Simulation summary

crystal	space group	functional	calculated lowest direct band-gap energy E$_{dir}$ [eV]	observed
ZrO$_{2}$	Pca2$_{1}$	PBE+U	3.892	ZrO2 (monoclinic, P21/c): smallest direct gap 5.3 eV (electron energy loss spectroscopy)
SnPbO$_{2}$	P4mm	DFT-LDA	1.728	-
Al2NP	P-6m2	HSE	2.189	-
HfSi$_{3}$O$_{8}$	C2	optB88-vdW	5.496	-